Calculated properties

optPBE-vdW predicts that TaN in P-62m has a density of electronic states g(E) within roughly 0.4 eV on either side of the Fermi level of 0.111 states/eV per atom.

DFT-HSE06 gives aluminum-site zinc (next to 6 Al, 2 Nb, 2 Ti and 2 W) in intermetallic TiNbWAl5 in P4/mmm (1 in 20) (remark: doubtful: it includes the strain energy of another functional's geometry) an energy of substitution of 0.19 eV.

DFT-HSE06 predicts that SrV3O7 (strontium vanadium oxide) in Pmmn has a lattice constant a of 5.278 Å, a unit cell dimension b of 10.38 Å and a length of lattice vector c of 5.615 Å. Experimentally, SrV3O7 (Pmmn) has a = 5.295, b = 10.534, c = 5.295 Å (225 K, diffraction, on the paper's own axes).

DFT-r2SCAN gives the (010) facet of CoNiB (cobalt nickel boride) in Fdd2 (6.9 Å film) a calculated electronic band gap of 0.00 eV.